PET-OMat-S (machine-learned potential) run on Li₂GeCrS₆ (R3) finished: volume = 18 Å³/atom
PBEsol run on BaSrHfTiO₆ (Pmmm) finished: volume = 13 Å³/atom
Stillinger-Weber (force field) run on Zn2SSe (P3m1), -1.5% biaxial strain in the (0001) plane finished: volume = 21 Å³/atom
PBEsol run on ordered PbTe₀.₅S₀.₅ (Imma) finished: volume = 29 Å³/atom
PBE run on Ta₂CrN₃ (Immm) finished: volume = 10 Å³/atom
PET-OMat-S (machine-learned potential) run on PbSi₂C₃ (P6₃mc), -3% biaxial strain parallel to (112̄0) finished: volume = 12 Å³/atom
PBE run on TiMoN₂ (P6̄m2), P6̄m2 ordering, 12% unlike pairs finished: volume = 10 Å³/atom
PET-OMat-S (machine-learned potential) run on Mg₄As₂Te (P6̄m2) finished: volume = 30 Å³/atom
SevenNet-l3i5 (machine-learned potential) run on Sr₂HfMoN₄ (C2/m) finished: volume = 14 Å³/atom
MACE-MPA-0 (machine-learned potential) run on CuPt-ordered In₀.₅Ga₀.₅Sb (R3m), under an applied pressure of 2 GPa finished: volume = 32 Å³/atom
PBE run on GeZrO₄ (P2₁/m), uniaxially strained by -1% along [010] finished: volume = 12 Å³/atom [expt.: unstrained GeZrO4 (I41/a): volume 10.41 Å³/atom (diffraction)]
PBEsol run on Ta2W3CN4 (P-6m2), -1% biaxial strain in the (11-20) plane finished: volume = 10 Å³/atom
r²SCAN run on Na₂La₂Ti₃O₁₀ (I4/mmm) finished: volume = 12 Å³/atom [expt.: volume 12.36 Å³/atom (diffraction)]
SevenNet-0 (machine-learned potential) run on LuYAl₂O₆ (P4/mmm), under an applied pressure of 1.5 GPa finished: volume = 10 Å³/atom
CHGNet 0.3.0 (machine-learned potential) run on Sn₃Si₄Ge₇ (R3m) (remark: doubtful: it relaxed to a cell whose proportions differ from the given one's by over 8%) finished: volume = 25 Å³/atom
rev-vdW-DF2 run on SnPbSeTe (P4/mmm), -3% uniaxial strain along [001] finished: volume = 31 Å³/atom
PET-OMat-S (machine-learned potential) run on BiFeO₃ (R3c) (remark: not the ground state) finished: volume = 13 Å³/atom [expt.: volume 12.40 Å³/atom (10 K, diffraction)]
PET-OMat-S (machine-learned potential) run on SrBaRhO₄ (I4mm), +1.2% biaxial strain parallel to (001) finished: volume = 15 Å³/atom
PBEsol run on MnFe₂Ni₉ (P4/mmm), +1.6% biaxial strain parallel to (001) finished: volume = 11 Å³/atom
PET-OMat-S (machine-learned potential) run on bcc Fe (Im3̄m), +3% biaxial strain parallel to (111) finished: volume = 12 Å³/atom [expt.: unstrained Fe (Im-3m): volume 11.73 Å³/atom (diffraction)]
PBEsol run on ordered W₀.₇₅Mo₀.₂₅O₃ (P4mm), +1.5% biaxial strain parallel to (001) finished: volume = 14 Å³/atom
PET-OMat-S (machine-learned potential) run on WCo₆ (I4/mmm) finished: volume = 12 Å³/atom
r²SCAN run on Mg (Im3̄m) finished: volume = 22 Å³/atom [expt.: Mg (P63/mmc): volume 23.24 Å³/atom (diffraction)]
EAM (force field) run on hcp Ru (P6₃/mmc) finished: volume = 14 Å³/atom [expt.: volume 13.57 Å³/atom (diffraction)]